First-principles data

[DFT (PBEsol)] SrAgIn2Sn in I4mm, neutral Sr vacancy, 25-atom cell, from the pure elements: formation energy = 2.83 eV
[OFR2] beta-Mn-type Al2Mo3C, Hg_Al, 1 in 8 (remark: doubtful: it includes the strain energy of another functional's geometry): substitution energy = 1.05 eV
[DFT-LDA] L12 TiPt3 in Pm-3m, (311) surface, 7.1 Å film: work function = 5.25 eV; vs measured: TiPt3 (Pm-3m): work function 5.02 eV (single crystal, (111) face, ultraviolet photoelectron spectroscopy)
[DFT (PBEsol)] Zn3Au3Ca in P6_3/m, no. 176, (11-20)-oriented surface, 8.3 Å film: theoretical band gap = 0.00 eV